At the PBE level, GaAlB2N4 (space group P1) (P1-ordered, unlike-pair fraction 58%) (remark: doubtful: it includes the strain energy of another functional's geometry) shows a total energy minus that of the Cm configuration in which 54% of pairs are unlike of -86.79 meV/atom.

At the PBEsol level, Sr2HfMnO6 (space group P4/mmm) (+2.4% (001) biaxial strain) (remark: not the ground state) shows a lattice parameter a of 4.084 Å, a c lattice constant of 7.716 Å, a mass density of 6.512 g/cm3, an average nearest-neighbour interatomic distance of 2.109 Å, a minimum first-shell coordination distance d_min of Hf of 2.042 Å and a d_max from Hf to its first coordination shell of 2.042 Å.

At the LDA level, RbOs2O6 (space group Fd-3m) (+3% (001) biaxial strain) shows a calculated band gap Eg of 0.00 eV. As measured, unstrained RbOs2O6 (Fd-3m) has a band gap of 0 eV (a metal, no gap).

At the SevenNet-l3i5 (machine-learned potential) level, Ba2HgFeS4 (space group P4/mmm) (-0.5% (110) biaxial strain) shows an energy relative to the unstrained structure of 0.374 meV/atom and an average in-plane stress (tensile positive) of -0.405 GPa.

At the HSE06@PBE level, Ge2SeTe (space group Cm) (uniaxial strain ∥ [010]: +1.5%, transverse dimensions constant) shows a calculated direct band gap of 0.979 eV.

According to PBE, cubic BaZrO3 (space group Pm-3m) (remark: doubtful) has a static dielectric constant ε0 of 65.1. In the lab, it shows a static permittivity of 43 (perovskite, 298 K).

According to PBEsol, AlVSe4 (space group I-4) (remark: doubtful: the gap is so narrow that the bands may be inverted) has an electron effective mass of 0.70 m0.

According to MACE-MPA-0 (machine-learned potential), MgHg2O3 (space group Cmc21) has a bulk modulus K of 97 GPa.

At the PBE level, ScIn2GaN4 (space group P3m1) (pressurized to 7.5 GPa) shows a relative volume change of -4.901 %.

According to PBEsol, ZrTi2N3 (space group C2/c) has an E_f of -1.90 eV/atom.

At the GFN1-xTB (tight binding) level, a 2D form of zirconium disulfide (ZrS2) (+1.2% in-plane uniaxial strain perpendicular to the shortest lattice vector) shows an energy relative to the unstrained structure of 0.852 meV/atom and a uniaxial stress (tension positive) of 0.547 N/m.

At the SevenNet-0 (machine-learned potential) level, Ga3AlP4 (space group Pmm2) (+1.12% shear, axes [100] and [010]) shows an energy relative to the unstrained structure of 0.175 meV/atom and a τ_shear of 0.241 GPa.

At the PET-OMat-S (machine-learned potential) level, W2IrAg (space group Pmm2) shows a shear modulus (VRH average) of 102.8 GPa, a Young's modulus (Voigt–Reuss–Hill average) of 272.2 GPa, a Poisson's ratio (Hill) of 0.324, a longitudinal acoustic velocity (polycrystalline average) of 4.729 km/s, a polycrystalline shear wave velocity of 2.413 km/s and a Debye temperature ΘD from the average sound velocity of 321.4 K.

At the HSE06@PBE level, Y3AlO6 (space group R-3) shows a calculated direct band gap of 6.340 eV.

According to PBE, TiVGe2 (space group Pmm2) (+0.75% shear, axes [001] and [010]) has a density of states N(E) averaged over approximately EF ± 0.2 eV of 0.670 states/eV per atom, a Fermi-surface average of vF of 3.904 10⁵ m/s, an energy relative to the unstrained structure of 0.259 meV/atom and a τ_shear of 0.722 GPa.

According to PBEsol+U, MgZnSe2 (space group P3m1) has a volume per atom of 24.3 Å³ per atom.

According to PBEsol, Al4SbP3 (space group P-43m) has a Poisson's ratio (Hill) of 0.274, an empirical-model Hv of 6.108 GPa, a longitudinal acoustic velocity (polycrystalline average) of 6.590 km/s, a polycrystalline shear wave velocity of 3.676 km/s and a Debye temperature ΘD from the average sound velocity of 432.5 K.

According to PBE, Ba2RuSnO6 (space group P4/mmm) has a density of states N(E) averaged over approximately EF ± 0.2 eV of 0.327 states/eV per atom, a spin polarization near EF of -21.01 % and a largest on-site spin moment of 1.031 μB.

According to r2SCAN, BaFeInF7 (space group C2/c) has a largest on-site spin moment of 3.690 μB.

At the PBE level, LuYGa2O6 (space group P4/mmm) shows an electron effective mass of 0.51 m0.

According to GLLB-SC, CdHgCl4 (space group C2/m) has a direction-averaged hole mass mh (harmonic mean) of 1.405 m0.

According to r2SCAN, AuAg3 (space group Cmmm) (remark: doubtful: it includes the strain energy of another functional's geometry) has an E_f of -0.05 eV/atom.

At the PBE level, Pb3C2Ge (space group P3m1) (+0.75% (0001) biaxial strain) shows a density of states N(E) averaged over approximately EF ± 0.2 eV of 0.240 states/eV per atom, an energy relative to the unstrained structure of 0.594 meV/atom and an average in-plane stress (tensile positive) of 0.768 GPa.

At the rigid-ion Morse (force field) level, Mg2ZrGeO6 (space group R3) shows a bulk modulus K of 163 GPa.

According to PET-OMat-S (machine-learned potential), beta-Ni3Sb (space group Fm-3m) has an E_f of -0.10 eV/atom. As measured, Ni3Sb (δ, Pmmn) has a formation enthalpy of -75.3 kJ/mol, or -0.195 eV/atom.

At the PBE0@PBE level, Li8GeO6 (space group R-3) shows a calculated band gap Eg of 6.71 eV.

According to PBEsol, half-Heusler LuNiSb (+3.6% (111) biaxial strain) has a lattice parameter a of 6.287 Å, a mass density of 9.523 g/cm3, an average nearest-neighbour interatomic distance of 2.631 Å, a minimum first-shell coordination distance d_min of Ni of 2.619 Å, a d_max from Ni to its first coordination shell of 2.756 Å and a strain perpendicular to the (111) plane of -2.321 %. In experiments on unstrained LuNiSb (F-43m), a = 6.219 Å (diffraction).

According to PBEsol, SnSiO4 (space group P2) (at 3 GPa) has a lattice parameter a of 5.716 Å, a lattice constant b of 4.973 Å, a c lattice constant of 8.228 Å, a mass density of 4.530 g/cm3, an average nearest-neighbour interatomic distance of 1.718 Å and a minimum first-shell coordination distance d_min of Sn of 1.929 Å.

At the LDA level, PtPd (space group Fd-3m) (remark: doubtful: it includes the strain energy of another functional's geometry) shows an energy relative to the R-3m ordering of 0.352 meV/atom.

According to PBE, A15 Ta3Si (space group Pm-3n) has a lattice parameter a of 5.126 Å, a mass density of 14.08 g/cm3, an average nearest-neighbour interatomic distance of 2.639 Å, a minimum first-shell coordination distance d_min of Ta of 2.563 Å and a d_max from Ta to its first coordination shell of 3.139 Å. In experiments on Ta3Si (PTi3 type, P42/n), the density is 14.11 g/cm³.

At the r2SCAN+D3(BJ) level, TiPtSe4 (space group P2/m) shows a minimum first-shell coordination distance d_min of Pt of 2.516 Å and a d_max from Pt to its first coordination shell of 2.542 Å.

According to LDA (VWN), a sheet of Fe2PCl (-0.5% uniaxial strain along a shortest lattice vector) (remark: doubtful: the cells may differ in a second way, such as a distortion that only some of them made, so their differences needn't come from the stated change) has a density of states N(E) averaged over approximately EF ± 0.2 eV of 0.830 states/eV per atom, a spin polarization near EF of -20.33 % and a largest on-site spin moment of 1.999 μB.